Simulation summary

r²SCAN run on 51R-CSi, uniaxially strained by +2.4% along [0001] finished: unit-cell edge length a = 3.073 angstrom, unit-cell edge length c = 131.5 angstrom, mass per unit volume = 3.159 g/cm^3, mean nearest-neighbour distance = 1.890 angstrom, distance from silicon to the closest atom in its first coordination shell = 1.889 angstrom, longest Si–X distance (X = first-shell neighbor) = 1.930 angstrom; vs experimental value: unstrained CSi (51R, R3m): a = 3.08, c = 129 Å, density = 3.218 g/cm³ (300 K)
PBEsol run on Co2FeZr2 (Immm, no. 71) finished: unit-cell edge length a = 3.748 angstrom, unit cell dimension b = 5.060 angstrom, unit-cell edge length c = 7.831 angstrom, mass per unit volume = 7.964 g/cm^3, mean nearest-neighbour distance = 2.455 angstrom
HSE06 run on O4S3Y4 (Amm2, no. 38) finished: unit-cell edge length a = 8.136 angstrom, unit cell dimension b = 3.763 angstrom, unit-cell edge length c = 12.06 angstrom, mass per unit volume = 4.641 g/cm^3, mean nearest-neighbour distance = 2.262 angstrom, distance from yttrium to the closest atom in its first coordination shell = 2.186 angstrom
r²SCAN run on TaRh2Al (P4/mmm) finished: unit-cell edge length a = 2.885 angstrom, unit-cell edge length c = 6.916 angstrom, mass per unit volume = 11.93 g/cm^3, mean nearest-neighbour distance = 2.623 angstrom, distance from rhodium to the closest atom in its first coordination shell = 2.568 angstrom, longest Rh–X distance (X = first-shell neighbor) = 3.119 angstrom
HSE06 run on BaF6Ni (R-3m, no. 166), (0001) biaxial strain, ε = +3% finished: unit-cell edge length a = 7.588 angstrom, unit-cell edge length c = 6.909 angstrom, mass per unit volume = 4.482 g/cm^3, mean nearest-neighbour distance = 1.904 angstrom, distance from barium to the closest atom in its first coordination shell = 2.794 angstrom, longest Ba–X distance (X = first-shell neighbor) = 2.953 angstrom
PBEsol run on CoNi4Pd (C2/m, no. 12), uniaxially strained by +1.5% along [100] finished: unit-cell edge length a = 10.95 angstrom, unit cell dimension b = 2.519 angstrom, unit-cell edge length c = 5.026 angstrom, mass per unit volume = 9.855 g/cm^3, mean nearest-neighbour distance = 2.456 angstrom, distance from palladium to the closest atom in its first coordination shell = 2.513 angstrom
r2SCAN+D3(BJ) run on Te3V (Cmcm, no. 63) finished: unit-cell edge length a = 3.532 angstrom, unit cell dimension b = 13.19 angstrom, unit-cell edge length c = 8.445 angstrom, mass per unit volume = 7.322 g/cm^3, mean nearest-neighbour distance = 2.729 angstrom, distance from vanadium to the closest atom in its first coordination shell = 2.682 angstrom
r²SCAN run on LaN2OTa (Fmmm, no. 69), uniaxially strained by +3% along [100] finished: unit-cell edge length a = 8.153 angstrom, unit cell dimension b = 7.978 angstrom, unit-cell edge length c = 8.227 angstrom, mass per unit volume = 9.033 g/cm^3, mean nearest-neighbour distance = 2.159 angstrom, distance from oxygen to the closest atom in its first coordination shell = 2.092 angstrom
PBEsol run on CdHg7Te8 (C2/m, no. 12), external pressure of 1 GPa finished: unit-cell edge length a = 27.69 angstrom, unit cell dimension b = 4.224 angstrom, unit-cell edge length c = 7.336 angstrom, mass per unit volume = 9.859 g/cm^3, mean nearest-neighbour distance = 2.981 angstrom, distance from mercury to the closest atom in its first coordination shell = 2.983 angstrom
r2SCAN+D3(BJ) run on C2F6S2Se6Zn (R-3, no. 148), external pressure of 4 GPa finished: unit-cell edge length a = 5.943 angstrom, unit-cell edge length c = 27.89 angstrom, mass per unit volume = 4.330 g/cm^3, mean nearest-neighbour distance = 1.886 angstrom, distance from sulfur to the closest atom in its first coordination shell = 1.822 angstrom, longest S–X distance (X = first-shell neighbor) = 1.822 angstrom
PBEsol run on Co6Ru (C2/m, no. 12), (100) biaxial strain, ε = +1% finished: unit-cell edge length a = 7.805 angstrom, unit cell dimension b = 3.537 angstrom, unit-cell edge length c = 5.609 angstrom, mass per unit volume = 9.862 g/cm^3, mean nearest-neighbour distance = 2.445 angstrom, distance from cobalt to the closest atom in its first coordination shell = 2.427 angstrom
r²SCAN run on SrCuO2 (Cmcm), +2% uniaxial strain along [010] finished: unit-cell edge length a = 3.362 angstrom, unit cell dimension b = 11.52 angstrom, unit-cell edge length c = 5.596 angstrom, mass per unit volume = 5.612 g/cm^3, mean nearest-neighbour distance = 2.108 angstrom, distance from oxygen to the closest atom in its first coordination shell = 1.939 angstrom; vs experimental value: SrCuO2 (orthorhombic zigzag-chain, Cmcm): a = 3.577, b = 16.342, c = 3.918 Å (single crystal, Cmcm setting, on the paper's own axes); unstrained SrCuO2 (Cmcm): density = 5.32 g/cm³ (single crystal, X-ray density)
r²SCAN run on C2N5Nb4Ta3 (R3m, no. 160), external pressure of 12 GPa finished: unit-cell edge length a = 3.104 angstrom, unit-cell edge length c = 53.07 angstrom, mass per unit volume = 11.35 g/cm^3, mean nearest-neighbour distance = 2.165 angstrom, distance from niobium to the closest atom in its first coordination shell = 2.156 angstrom, longest Nb–X distance (X = first-shell neighbor) = 2.295 angstrom
r²SCAN run on CuNiSi2Zr (I-4m2, no. 119) finished: unit-cell edge length a = 3.739 angstrom, unit-cell edge length c = 9.914 angstrom, mass per unit volume = 6.461 g/cm^3, mean nearest-neighbour distance = 2.409 angstrom
rev-vdW-DF2 run on Cl6CrCu2 (R3, no. 146) finished: unit-cell edge length a = 6.167 angstrom, unit-cell edge length c = 17.24 angstrom, mass per unit volume = 3.437 g/cm^3, mean nearest-neighbour distance = 2.227 angstrom
HSE06 run on InGa4P3Sb2 (Imm2), +0.8% uniaxial strain along [001] finished: unit-cell edge length a = 4.080 angstrom, unit cell dimension b = 4.104 angstrom, unit-cell edge length c = 29.43 angstrom, mass per unit volume = 4.921 g/cm^3, mean nearest-neighbour distance = 2.473 angstrom, distance from indium to the closest atom in its first coordination shell = 2.553 angstrom